First-principles data

- stannous sulfide (SnS) (Cmc21, orthorhombic), 2D slab, 3 layers thick: DFT-HSE06 calculated band gap 1.8 eV [lab value: SnS (Pnma): optical gap = 1.41 eV (film, 4 layers, 1.8 nm, optical absorbance)]
- Ta2Nb (I4/mmm, tetragonal), (100) surface, 8.2 Å thick film: HISS+SOC calculated band gap 0.0 eV
- YPt2Ga (P63/mmc): DFT-PBEsol calculated band gap 0.0 eV
- Cs2AsP2 (C2/m, monoclinic): rSCAN calculated band gap 0.9 eV
- Co2IrNi3GeSi5 (Pmm2, orthorhombic): SCAN+rVV10 calculated band gap 0.0 eV
- BaLa2Se3 (P-3m1, trigonal), (10-10) surface, 7.5 Å thick film: HSE12 calculated band gap 0.0 eV
- MgYPt2, (110)-oriented film, ~7 Å thick, outermost Mg replaced by Al: DFT-HSE06 calculated band gap 0.0 eV
- SrTl, (110)-oriented film, with a thickness of about 8 Å: DFT (LDA) calculated band gap 0.0 eV
- HfCrRuAl (F-43m), (110) surface, 15.4 Å film: mBEEF calculated band gap 0.0 eV
- Ti3SnO8 (P2, monoclinic): evGW0@r2SCAN calculated band gap 4.4 eV
- Mg5TiIr6, (001)-oriented film, approx. thickness: 13 Å, orientation: {110} (parent cubic basis), substitution: Cd for outermost Mg: DFT-HSE06 calculated band gap 0.0 eV
- FrScSe2 (P63/mmc), (11-20) surface, 4.0 Å film: DFT-r2SCAN calculated band gap 2.7 eV
- K2Ni4TeSe3 (Amm2, orthorhombic): HISS (remark: doubtful: it relaxed to a cell whose proportions differ from the given one's by over 8%) calculated band gap 0.4 eV
- Sc2ZnAl3 (P63/mmc, hexagonal), (10-10) surface, 9.2 Å thick film: DFT-r2SCAN calculated band gap 0.0 eV
- wolframite-type gallium orthotantalate (P2/c, monoclinic), (010) surface, 5.6 Å thick film: r2SCAN+rVV10 (remark: doubtful: the cells may differ in a second way, such as a distortion that only some of them made, so their differences needn't come from the stated change) calculated band gap 4.3 eV [lab value: bulk GaTaO4 (P2/c): band gap = 4.61 eV (powder, diffuse reflectance)]
- TaS2H (R3m, rhombohedral), 2D slab, 4 layers thick: HSE12 calculated band gap 3.1 eV
- Co3Al4 (R3m), (11-20) surface, 5.4 Å film: HISS calculated band gap 0.0 eV
- YNiCu, (110) film, about 9 Å thick (on the ordered crystal's own axes), with Au for the outermost Cu: DFT-HSE06 calculated band gap 0.0 eV
- KLiS (P63/mmc, hexagonal): OFR2 calculated band gap 2.9 eV
- Mg2Cd3STe4 (R3m, rhombohedral), (11-20) surface, 4.5 Å thick film: HISS calculated band gap 3.5 eV
- Sc5Se4S (Immm, orthorhombic), (010) surface, 10.7 Å thick film: DFT-HSE06 calculated band gap 0.0 eV
- Ta5Te2 (I4/mmm, tetragonal), 2D slab, 1-layer: HSE12s calculated band gap 0.0 eV
- HgGeSb2 (I-42d, tetragonal), (110) surface, 9.0 Å thick film: r2SCAN+SOC (remark: doubtful: the gap is so narrow that the bands may be crossed or inverted) calculated band gap 0.1 eV
- AuAsTe (C2/m): DFT (LDA) calculated band gap 0.0 eV